DFT results

crystal & space group & method & remark & result & measured \\
\hline
cubic Mn₇CdO₁₂ & - & r2SCAN meta-GGA & - & largest local moment 3.36 μ_B; magnitude of the spin polarization at the Fermi level 100 % & - \\
VTcCl6 & P-31m & r2SCAN+U+rVV10 & - & largest local moment 2.17 μ_B; μ_0M_s 0.00 T; magnetic energy difference ΔE = E_other − EFM (lowest-energy other order) -109 meV per magnetic atom & - \\
double perovskite Ca2FeWO6 & P21/c & r2SCAN meta-GGA & - & largest local moment 3.50 μ_B; μ_0M_s 0.40 T; magnitude of the spin polarization at the Fermi level 100 %; magnetic energy difference ΔE = E_other − EFM (lowest-energy other order) 5 meV per magnetic atom & - \\
RuNaAsO₆ & C2 & r2SCAN meta-GGA & - & largest local moment 0.93 μ_B; μ_0M_s 0.00 T; magnetic energy difference ΔE = E_other − EFM (lowest-energy other order) -11 meV per magnetic atom & - \\
Ni₂La₂O₅ & C2/c & r2SCAN+U & - & largest local moment 1.62 μ_B; μ_0M_s 0.00 T; magnetic energy difference ΔE = E_other − EFM (lowest-energy other order) -25 meV per magnetic atom & - \\
NiLu₂BaO₅ & Immm & r2SCAN+U & - & largest local moment 1.60 μ_B; μ_0M_s 0.00 T; magnetic energy difference ΔE = E_other − EFM (lowest-energy other order) -60 meV per magnetic atom & - \\
VMn₂O₄ & Imma & r2SCAN+U & - & largest local moment 4.10 μ_B; μ_0M_s 0.00 T; magnetic energy difference ΔE = E_other − EFM (lowest-energy other order) -8 meV per magnetic atom & - \\
NiFeOF3 & P-421m & r2SCAN+U & - & largest local moment 3.91 μ_B; μ_0M_s 0.00 T; magnetic energy difference ΔE = E_other − EFM (lowest-energy other order) -63 meV per magnetic atom & - \\
VFe₃Li₄O₈ & Cmm2 & r2SCAN+U & - & largest local moment 3.95 μ_B; μ_0M_s 0.00 T; magnetic energy difference ΔE = E_other − EFM (lowest-energy other order) -149 meV per magnetic atom & - \\
MnMgBaN₂ & P4/nmm & r2SCAN meta-GGA & - & largest local moment 3.37 μ_B; μ_0M_s 0.00 T; magnetic energy difference ΔE = E_other − EFM (lowest-energy other order) -902 meV per magnetic atom & - \\
CoF₃ (cobalt trifluoride) & Immm & r2SCAN+U & - & largest local moment 3.13 μ_B; μ_0M_s 0.00 T; magnetic energy difference ΔE = E_other − EFM (lowest-energy other order) -160.2 meV per magnetic atom & CoF3 (R-3c): ordered moment = 4.4 μB (for Co, 4.2 K) \\
CrTi2O6 & C2/c & DFT (PBE) & - & largest local moment 1.65 μ_B; μ_0M_s 0.23 T; magnitude of the spin polarization at the Fermi level 100 %; magnetic energy difference ΔE = E_other − EFM (lowest-energy other order) 2 meV per magnetic atom & - \\
Nb4O5 & P42/nmc & r2SCAN meta-GGA & - & largest local moment 0.17 μ_B; μ_0M_s 0.00 T; magnetic energy difference ΔE = E_other − EFM (lowest-energy other order) -13 meV per magnetic atom & - \\
Cs2TaBr6 & Fm-3m & r2SCAN+rVV10 & - & largest local moment 0.62 μ_B; μ_0M_s 0.04 T; magnetic energy difference ΔE = E_other − EFM (lowest-energy other order) 4 meV per magnetic atom & - \\
Fe₂Tl₃Br₂Cl₇ & C2/m & r2SCAN+U+rVV10 & - & largest local moment 3.93 μ_B; μ_0M_s 0.00 T; magnetic energy difference ΔE = E_other − EFM (lowest-energy other order) -84 meV per magnetic atom & - \\
Cr₇In₂Fe₂S₁₆ & R3m & r2SCAN meta-GGA & - & largest local moment 3.46 μ_B; μ_0M_s 0.45 T; magnetic energy difference ΔE = E_other − EFM (lowest-energy other order) -49 meV per magnetic atom & - \\
Sn₆Mn₆Th & Immm & r2SCAN+rVV10 & - & largest local moment 3.71 μ_B; μ_0M_s 0.93 T; magnitude of the spin polarization at the Fermi level 55 %; magnetic energy difference ΔE = E_other − EFM (lowest-energy other order) 21 meV per magnetic atom & - \\
Fe₂CuLi₇O₁₀ & P1̄ & r2SCAN+U & - & largest local moment 2.62 μ_B; μ_0M_s 0.00 T; magnetic energy difference ΔE = E_other − EFM (lowest-energy other order) -6 meV per magnetic atom & - \\
Fe₂O₃ (ferric oxide) & I4̄m2 & DFT (PBE) & - & largest local moment 3.02 μ_B; μ_0M_s 0.00 T; magnetic energy difference ΔE = E_other − EFM (lowest-energy other order) -472 meV per magnetic atom & Fe2O3 (R-3c): ordered moment = 4.22 μB (powder, for Fe, neutron diffraction); Fe2O3 (γ (maghemite)): saturation magnetisation = 0.547 T \\
double perovskite RuNiY₂O₆ & - & r2SCAN meta-GGA & - & largest local moment 1.57 μ_B; μ_0M_s 0.00 T; magnetic energy difference ΔE = E_other − EFM (lowest-energy other order) -43 meV per magnetic atom & - \\
LaCrO₄ (lanthanum chromate(V)) & I4₁/amd & DFT (PBE) & - & largest local moment 0.73 μ_B; μ_0M_s 0.13 T; magnitude of the spin polarization at the Fermi level 100 %; magnetic energy difference ΔE = E_other − EFM (lowest-energy other order) 4 meV per magnetic atom & - \\
NiFe₂ & P3̄m1 & r2SCAN meta-GGA & - & largest local moment 2.87 μ_B; μ_0M_s 2.17 T; magnitude of the spin polarization at the Fermi level 72 %; magnetic energy difference ΔE = E_other − EFM (lowest-energy other order) 151 meV per magnetic atom & - \\
CrAgLiF₆ & P312 & HSE06 hybrid DFT & - & largest local moment 1.63 μ_B; μ_0M_s 0.00 T; magnetic energy difference ΔE = E_other − EFM (lowest-energy other order) -8 meV per magnetic atom & - \\
WCrCl₆ & P3̄1m & r2SCAN+U+rVV10 & - & largest local moment 2.66 μ_B; μ_0M_s 0.00 T & - \\
TcCoF₆ & R3̄ & r2SCAN+U & - & largest local moment 2.64 μ_B; μ_0M_s 0.00 T; magnetic energy difference ΔE = E_other − EFM (lowest-energy other order) -28 meV per magnetic atom & - \\
ReCsF₄ & I4/mcm & r2SCAN+rVV10 & - & largest local moment 1.81 μ_B; μ_0M_s 0.00 T; magnetic energy difference ΔE = E_other − EFM (lowest-energy other order) -32 meV per magnetic atom & - \\
FeRuB₂O₆ & P1̄ & r2SCAN+U & - & largest local moment 3.56 μ_B; μ_0M_s 0.00 T; magnetic energy difference ΔE = E_other − EFM (lowest-energy other order) -7 meV per magnetic atom & - \\
Sr5Co2Fe2O11 & Immm & r2SCAN+U & - & largest local moment 3.73 μ_B; magnetic energy difference ΔE = E_other − EFM (lowest-energy other order) -180.3 meV per magnetic atom & - \\
URbF₄ & P2₁/m & r2SCAN meta-GGA & - & largest local moment 2.44 μ_B; μ_0M_s 0.00 T; magnetic energy difference ΔE = E_other − EFM (lowest-energy other order) -5 meV per magnetic atom & - \\
ZnCuPd₄Ni₂ & I4/mmm & r2SCAN meta-GGA & the magnetic order is undecided & largest local moment 1.04 μ_B; μ_0M_s 0.28 T; magnitude of the spin polarization at the Fermi level 69 %; magnetic energy difference ΔE = E_other − EFM (lowest-energy other order) 2 meV per magnetic atom & - \\
Cu2Mn3O8 & C2/m & r2SCAN meta-GGA & the magnetic order is undecided & largest local moment 2.53 μ_B; μ_0M_s 0.24 T; magnitude of the spin polarization at the Fermi level 100 %; magnetic energy difference ΔE = E_other − EFM (lowest-energy other order) -3 meV per magnetic atom & - \\
Mo₂CuCl₇ & P2₁/m & r2SCAN+rVV10 & - & largest local moment 1.73 μ_B; μ_0M_s 0.00 T & - \\